At the HSE06 level, Fe1 Sb2 Ta6 [P-62m, no. 189] shows a heat of formation of 0.02 eV atom⁻¹. According to r2SCAN, HfZrTa4Mo2C6 [Pm] (-0.75% biaxial strain in the (010) plane) has a longest Ta–X distance (X = first-shell neighbor) of 2.204 Å and an out-of-plane strain normal to (010) of 0.504 %. At the r2SCAN level, Pd5PbSb [P4/mmm] shows a volume of 17.9 Å^3/atom. At the PET-OMat-S (machine-learned potential) level, Ir1 Mo3 Pt1 Ru1 [Amm2, no. 38] shows an incompressibility of 258 GPa. At the HSE06 level, Ti2MnPt2CoAl2 [P-4m2] (remark: doubtful) shows a volume of 13.8 Å^3/atom. At the SCAN level, CaNb2S6 [C2/m] (-1% uniaxial strain along [100]) shows a calculated smallest direct gap of 1.299 eV. According to r2SCAN, Bi1 N2 U2 [I4/mmm, no. 139] (biaxial ε_∥ = +1.6%, (001) plane) has a magnetization M of 0.62 μB per atom. According to r2SCAN, As4 B1 Ga4 N1 [Imm2, no. 44] has a volume of 18.5 Å^3/atom. According to r2SCAN, Hf3 Sn2 Ta1 [P-3m1, no. 164] has a density of 12.82 g cm⁻³, a mean NN distance of 2.896 Å, a unit-cell parameter a of 4.914 Å, a lattice parameter c of 5.906 Å and a ⟨d⟩ from the Hf site to its 14 NNs of 3.203 Å. According to r2SCAN+D3(BJ), Bi1 In2 Sb1 Te6 [Cm, no. 8] has a heat of formation of -0.29 eV atom⁻¹. At the CAM-B3LYP level, wurtzite-stannite Cu2CdGeS4 shows a calculated energy gap of 4.57 eV. In the lab, it shows a band gap of 2.05 eV (orthorhombic wurtzite-like, quoted from earlier experiment). According to r2SCAN, Ag7 Cu2 [P-31m, no. 162] (at a pressure of 6 GPa) has a calculated energy gap of 0.00 eV. At the HSE06+D3 level, beta-acetonitrile (C2H3N) [Cmc21] shows a lattice constant b of 5.202 Å, a lattice parameter c of 7.740 Å, a density of 1.129 g cm⁻³, a mean NN distance of 1.112 Å, a shortest N nearest-neighbour distance of 1.155 Å and a longest N–X distance (X = first-shell neighbor) of 1.155 Å. In the lab, it shows a = 6.187, b = 5.282, c = 7.887 Å (206 K, diffraction, on the paper's own axes). At the r2SCAN+D3(BJ) level, S6 Te4 Ti5 [P3m1, no. 156] (lattice parameters set to Hf5S6Te4 values) shows a mean NN distance of 2.557 Å and a mean first-shell distance at the Ti site of 2.462 Å. According to HSE06+D3(BJ), VW3Se8 [Pmm2] (-1.5% biaxial strain in the (010) plane) has a calculated energy gap of 0.00 eV. At the PBEsol level, ZrTiCo2 [P4/mmm] (P4/mmm order with 67% unlike pairs) shows a volume of 14.1 Å^3/atom. At the GW (G₀W₀@r2SCAN) level, O2 Sn1 [Fd-3m, no. 227] shows a calculated energy gap of 4.01 eV. In experiments on O2 Sn1 (P42/mnm), the band gap is 3.6 eV (300 K, optical). According to GW (G₀W₀@PBE), O6 Si2 Ti1 [C2, no. 5] has a calculated energy gap of 7.20 eV. According to HSE06+D3, SnH2Br2 [C2/c] has a calculated energy gap of 5.04 eV. According to PBE0, Ba6SSe3Te2 [C2/m] has a calculated smallest direct gap of 3.257 eV. According to rMS-RPBEl, Cu2 Ni1 Sn1 [P4/mmm, no. 123] (uniaxially strained by -3% along [110]) (remark: doubtful) has a total energy per atom referenced to zero strain of 8.483 meV atom⁻¹. At the r2SCAN+D3(BJ) level, TaSn3Se6Te2 [P-6m2] (remark: doubtful: it includes the strain energy of another functional's geometry) shows a heat of formation of -0.22 eV atom⁻¹. At the HSE06+D3 level, rhombohedral S (at a pressure of 2 GPa) shows a calculated smallest direct gap of 3.166 eV. According to PBEsol, CdZnTe2 [P3m1] has a volume of 31.1 Å^3/atom. According to PBEsol+DMFT, Co2 Fe1 Ni2 [R3m, no. 160] has a max. long-lived d moment (PM state) of 1.544 Bohr magnetons, a max. instantaneous d moment of 2.270 Bohr magnetons and a m*/m_band of 2.434. At the r2SCAN+D3(BJ) level, C6H16O14 [P-1, no. 2] (under biaxial strain of -1.5% in the (001) plane, other dimensions fixed) shows an electron effective mass of 0.67 mₑ. At the r2SCAN level, Cs4KCuO2S [P4/mmm] shows an electron effective mass of 0.57 mₑ. At the optPBE-vdW level, Cd5 S6 Se1 Zn2 [R3m, no. 160] (-3% axial strain along [0001] at fixed cross-section) shows a calculated energy gap of 1.22 eV. At the PBEsol level, Pt1 Ta1 Te4 [P2/m, no. 10] shows an electronic density of states near the Fermi level (within about 0.2 eV) of 0.595 states/eV per atom. According to HSE06, Li8 O8 Si1 Sn1 [Amm2, no. 38] has a density of 3.139 g cm⁻³, a mean NN distance of 1.844 Å, a unit-cell parameter a of 6.112 Å, a lattice constant b of 7.838 Å, a lattice parameter c of 7.296 Å and a ⟨d⟩ from the Si site to its 4 NNs of 1.652 Å. According to rVV10, C8H12Cl4N4O2V2 [P-1, no. 2] has a volume of 13.0 Å^3/atom. In experiments on it, the volume is 13.76 Å³/atom (120 K, diffraction). At the MS2 level, Ga3 S1 Se2 [P3m1, no. 156] shows a hole eff. mass (directional harmonic avg.) of 0.440 mₑ.